Simulation summary

crystal & symmetry & system & functional & result & experiment \\
\hline
Al5P2As2Sb & R3m & on the lattice of Ga5P2As2Sb & r²SCAN & calculated E$_g$ (direct) 1.210 eV & - \\
CS$_2$ & Pa$\bar{3}$ & at p = 1.5 GPa & HSE06+D3(BJ) & calculated E$_g$ (direct) 3.912 eV; ΔH relative to Pnma 9.03 meV/atom & - \\
CdSnO$_3$ & R$\bar{3}$c & - & DD-r2SCANH & calculated E$_g$ (direct) 3.089 eV; median optical transition energy 10.64 eV & CdSnO3 (Pnma): optical gap = 3.0 eV (at an unstated temperature) \\
NaSr$_2$Fe$_2$N$_3$ & C2/c & ε = -4.5% along [100], all other strain components zero & r²SCAN & calculated E$_g$ (direct) 0.962 eV & - \\
beta-Li3PO4 & Pmn21 & - & HSE & calculated E$_g$ (direct) 7.959 eV & Li3PO4 (Pnma): optical gap = 8.37 eV (single crystal, 78 K, optical absorption edge at K = 100 cm-1) \\
BaMgLa$_2$O$_5$ & Immm & - & HSE & calculated E$_g$ (direct) 4.305 eV & - \\
Zn$_3$S$_2$Se & P6$_3$mc & - & HSE & calculated E$_g$ (direct) 2.850 eV & - \\
C$_7$H$_6$N$_4$Se$_3$ & P$\bar{1}$ & same cell size and shape as C$_7$H$_6$N$_4$S$_3$ & HSE06+D3 & calculated E$_g$ (direct) 2.255 eV; harmonic average of the effective mass of holes over crystal directions 2.511 mₑ & - \\
BaAl$_2$HfO$_6$ & R$\bar{3}$ & - & DD-r2SCANH & calculated E$_g$ (direct) 7.050 eV; median optical transition energy 14.11 eV & - \\
ZnTe & P6$_4$22 & (10$\bar{1}$0) in-plane biaxial strain of -3% & SG4 & calculated E$_g$ (direct) 0.416 eV & unstrained ZnTe (F-43m): band gap = 2.3 eV (300 K) \\
zinc-blende InN & - & applied [110]–[001] shear of +6.75% & HSEsol & calculated E$_g$ (direct) 0.368 eV; E(ε) − E(0) 21.25 meV/atom; shearing stress (τ) 6.520 GPa & unstrained InN (zincblende, F-43m): band gap = 0.61 eV (direct) \\
BaCdAsF & P4/nmm & +1.5% uniaxial strain along [001] & evGW0@PBEsol & calculated E$_g$ (direct) 1.702 eV & - \\
Ag$_2$MgCl$_2$Br$_2$ & Cmmm & - & HSE & calculated E$_g$ (direct) 2.622 eV & - \\
SnGe3Se3Te & Pm & +3.38% shear strain between [010] and [100] & HSE06@PBE & calculated E$_g$ (direct) 1.025 eV & - \\
Ba$_3$W$_2$O$_9$ & R$\bar{3}$m & - & SOGGA11-X & calculated E$_g$ (direct) 6.295 eV & - \\
ordered WSe$_{1.5}$Te$_{0.5}$ & P$\bar{6}$m2 & - & HSEsol & calculated E$_g$ (direct) 1.190 eV & - \\
C$_9$H$_5$N & P$\bar{1}$ & - & HSE06+D3(BJ) & calculated E$_g$ (direct) 3.945 eV & - \\
Cs2SiF6 & Fm-3m & on the lattice of Cs2GeF6 & SCAN & calculated E$_g$ (direct) 7.860 eV & - \\
2H-WSSe & P6$_3$mc & - & HSEsol & calculated E$_g$ (direct) 2.136 eV & WSSe (alloy, P63/mmc): optical gap = 1.77 eV (1 layer, micro-photoluminescence peak) \\
C13H16Ru & P-1 & at 2 GPa & rVV10 & calculated E$_g$ (direct) 3.030 eV & - \\
SrHfGe2O6 & F-43m & on the lattice of SrHfPb2O6 & HSE & calculated E$_g$ (direct) 3.132 eV & - \\
Y$_2$ScInN$_4$ & C2/m & - & LAK & calculated E$_g$ (direct) 2.019 eV & - \\
KTlCl4 & I41/a & +4.5% biaxial strain in the (100) plane, other dimensions held & GGA-PBEsol & calculated E$_g$ (direct) 2.347 eV & - \\
Rb$_2$GeSe$_2$O$_8$ & R$\bar{3}$m & - & DSH & calculated E$_g$ (direct) 6.574 eV & - \\